DFT results

Calculations on CaMn₂P₂ [P3̄m1, trigonal] with r²SCAN+rVV10 yield a crystal density of 3.65 g/cm³, an E_hull (compound itself excluded from the hull) of -115 meV per atom and a cohesive energy Ec of 4.23 eV per atom. With DFT (r2SCAN), we obtain for GaNi₆P₂ [P6̄2m, hexagonal] a V/N of 11 A^3/atom. Calculations on NaBaFe2O6 [P4/mmm] (compare: mixture) with LDA against the same mixture yield an E(compound) − E(competing-phase mixture) in DFT-LDA of 135 meV per atom. Calculations on CrMnGaC [R3m] with DFT (r2SCAN) yield a maximum atomic magnetic moment μ_max of 2.63 μB, a μ_0M_s of 1.20 T, a magnitude of the spin polarisation P at the Fermi energy of 6 % and an energetic preference for ferromagnetism over the lowest-lying alternative ordering of 29 meV per magnetic atom. Calculations on AlIn₂Li₃Sn₃ [P3m1, trigonal] with hybrid DFT (HSE06) yield a theoretical band gap Eg of 0.3 eV. With r²SCAN+D4, we obtain for Al₃Bi₄I₁₃ [Cm, monoclinic] a crystal density of 4.79 g/cm³ and an E_hull (compound itself excluded from the hull) of 40 meV per atom. With hybrid DFT (HSE06), we obtain for B₃H₁₃Mg₂ [C2, monoclinic] a theoretical band gap Eg of 7.0 eV. With r²SCAN+rVV10, we obtain for B28O41Cl2 [C2] a net magnetization of 0.0 μB per atom. Calculations on B₂SiY [Pbam, orthorhombic] with DFT (r2SCAN) yield a theoretical band gap Eg of 0.0 eV. Calculations on BaTe2 [I4/mcm] with DFT (r2SCAN) yield a crystal density of 5.49 g/cm³, an E_hull (compound itself excluded from the hull) of -16 meV per atom and a cohesive energy Ec of 3.62 eV per atom. With r²SCAN+rVV10, we obtain for MnS₆Ti₃ [R3̄, rhombohedral] a V/N of 18 A^3/atom. Calculations on rosiaite-type strontium metaantimonate with r²SCAN+rVV10 yield a shear modulus of 52 GPa and an E of 133 GPa. Calculations on C₂HgNa₂O₆ [R3̄, rhombohedral] with hybrid DFT (HSE06) yield a ΔEf of -1.4 eV per atom. Calculations on RuRh3Ga4 [Im-3m] with DFT (r2SCAN) yield a V/N of 13 A^3/atom. Calculations on F₄ScTl [I4/mcm, tetragonal] with hybrid DFT (HSE06) yield a theoretical band gap Eg of 5.6 eV. With DFT (r2SCAN), we obtain for ZnHfO3 [R3c] a net magnetization of 0.0 μB per atom. When ZnAl2Se4 (I-4) is measured, the volume is 23.58 Å³/atom (diffraction). Calculations on defect chalcopyrite zinc aluminum selenide with hybrid DFT (HSE06) yield a V/N of 24 A^3/atom. Calculations on Ca₂F₈NaZr [P4/mmm, tetragonal] with DFT (r2SCAN) yield a net magnetization of 0.0 μB per atom. Calculations on Ca₅InMg₄ [P4/mmm, tetragonal] with DFT (r2SCAN) yield a net magnetization of 0.0 μB per atom. Calculations on CN₄Si₂ [Pc, monoclinic] (spin-paired calculation) with DFT (r2SCAN) yield a shear modulus of 43 GPa and an E of 111 GPa. Calculations on Na2CoF6 [P42/mnm] (bands: r2scan) with constrained RPA (on r²SCAN's bands without spin) yield a constrained-RPA on-site interaction U for the frontier d manifold of 5.9 eV, a JH (cRPA, frontier d bands) of 0.42 eV, a U/W for the frontier d manifold in the constrained random-phase approximation of 1.91 and a ratio of the intersite electron-transfer energy cost to the hopping-induced orbital broadening of 17.82. With hybrid DFT (HSE06), we obtain for K2SnAs2S6 [P-3] a theoretical smallest direct gap of 2.23 eV. Calculations on SrCo2As2 [I4/mmm] with DFT (r2SCAN) yield a maximum atomic magnetic moment μ_max of 1.08 μB, a μ_0M_s of 0.00 T, a magnitude of the spin polarisation P at the Fermi energy of 0.0 % and an energetic preference for ferromagnetism over the lowest-lying alternative ordering of -3 meV per magnetic atom. With DFT (PBEsol), we obtain for Fe₆Ge₇Zr₄ [Im3̄m, cubic] (remark: the magnetic order is undecided) a net magnetization of 0.1 μB per atom.